First-principles data

FeRhO3 in R3c by PBE+U → V/N 10.7 Å3/atom
Na3Lu2Cl9 in P1, #1 by r2SCAN+rVV10 → V/N 25.1 Å3/atom
Ca3Sc2Si3O12 in Ia-3d, #230 by r²SCAN → V/N 11.5 Å3/atom; vs expt.: volume 11.49 Å³/atom (diffraction)
Pb2TiVO6 in I4mm by GGA-PBEsol → V/N 13.0 Å3/atom